Task: estimate the DFT-r2SCAN result for Mn4Ni5As4 in P-43m.
Answer: maximum local magnetic moment 3.72 μ_B, saturation magnetic polarisation Js 1.04 T, absolute spin polarisation at the Fermi level 40 % and energy by which FM order is favored over the best competing order 126 meV per magnetic atom

Task: estimate the DFT-r2SCAN result for La₂O₆RuV in P2₁/c, No. 14.
Answer: maximum local magnetic moment 0.99 μ_B, saturation magnetic polarisation Js 0.10 T and energy by which FM order is favored over the best competing order 7 meV per magnetic atom

Q: What does DFT-r2SCAN give for Al₈Mn₃O₁₈ in R3̄, No. 148 (remark: the magnetic order is undecided)?
A: The maximum local magnetic moment is 2.41 μ_B, the saturation magnetic polarisation Js is 0.14 T and the energy by which FM order is favored over the best competing order is -37 meV per magnetic atom.

In experiments on CoMo2S4 (Cc), the ordered moment is 2.14 μB (for Co, at a low temperature, by neutron diffraction, on a powder).
Q: What does DFT-r2SCAN give for CoMo₂S₄ in C2/m, No. 12?
A: The maximum local magnetic moment is 1.89 μ_B, the saturation magnetic polarisation Js is 0.00 T, the absolute spin polarisation at the Fermi level is 0.0 % and the energy by which FM order is favored over the best competing order is -9 meV per magnetic atom.

Q: What does DFT-r2SCAN give for B₆CrV₂ in P6/mmm, No. 191?
A: The maximum local magnetic moment is 1.80 μ_B, the saturation magnetic polarisation Js is 0.25 T, the absolute spin polarisation at the Fermi level is 11 % and the energy by which FM order is favored over the best competing order is 3 meV per magnetic atom.

Q: What does DFT-r2SCAN give for MnCu3 in P63/mmc?
A: The maximum local magnetic moment is 3.54 μ_B, the saturation magnetic polarisation Js is 0.00 T, the absolute spin polarisation at the Fermi level is 0.0 % and the energy by which FM order is favored over the best competing order is -238 meV per magnetic atom.

Q: What does DFT-HSE06 give for LiNbO3-type FeInO₃?
A: The maximum local magnetic moment is 3.97 μ_B, the saturation magnetic polarisation Js is 0.00 T and the energy by which FM order is favored over the best competing order is -147 meV per magnetic atom.

Task: estimate the DFT-r2SCAN result for NiS₄Ti₂ in C2/m, No. 12.
Answer: maximum local magnetic moment 0.85 μ_B, saturation magnetic polarisation Js 0.02 T and absolute spin polarisation at the Fermi level 55 %

Q: What does DFT-r2SCAN give for AsBaMn₂P in I4mm, No. 107?
A: The maximum local magnetic moment is 3.80 μ_B, the saturation magnetic polarisation Js is 0.00 T and the energy by which FM order is favored over the best competing order is -480 meV per magnetic atom.

Task: estimate the DFT-r2SCAN result for MgMnTe₃V in Pmmn, No. 59.
Answer: maximum local magnetic moment 4.40 μ_B, saturation magnetic polarisation Js 0.00 T and energy by which FM order is favored over the best competing order -111 meV per magnetic atom

Task: estimate the r2SCAN+U result for Na2MgNiF6 in Pc.
Answer: maximum local magnetic moment 1.75 μ_B, saturation magnetic polarisation Js 0.00 T and energy by which FM order is favored over the best competing order -15 meV per magnetic atom

Task: estimate the DFT-PBE result for Fe₂H₂O₇Sr₃ in I4/mmm, No. 139.
Answer: maximum local magnetic moment 3.19 μ_B, saturation magnetic polarisation Js 0.00 T and energy by which FM order is favored over the best competing order -280 meV per magnetic atom

Task: estimate the DFT-r2SCAN result for CoLiS₂Tl in Cccm, No. 66.
Answer: maximum local magnetic moment 2.16 μ_B, saturation magnetic polarisation Js 0.00 T and energy by which FM order is favored over the best competing order -154 meV per magnetic atom

Task: estimate the r2SCAN+U result for Fe₃O₆Sb in P1, No. 1.
Answer: maximum local magnetic moment 3.91 μ_B, saturation magnetic polarisation Js 0.32 T and energy by which FM order is favored over the best competing order -61 meV per magnetic atom

Q: What does DFT-r2SCAN give for CsGdSiO4 in I-4 (remark: the magnetic order is undecided)?
A: The maximum local magnetic moment is 6.80 μ_B, the saturation magnetic polarisation Js is 0.52 T and the energy by which FM order is favored over the best competing order is 0.0 meV per magnetic atom.

Task: estimate the r2SCAN+U result for As₂FeO₇ in C2, No. 5 (remark: the magnetic order is undecided).
Answer: maximum local magnetic moment 3.66 μ_B, saturation magnetic polarisation Js 0.38 T, absolute spin polarisation at the Fermi level 100 % and energy by which FM order is favored over the best competing order 3 meV per magnetic atom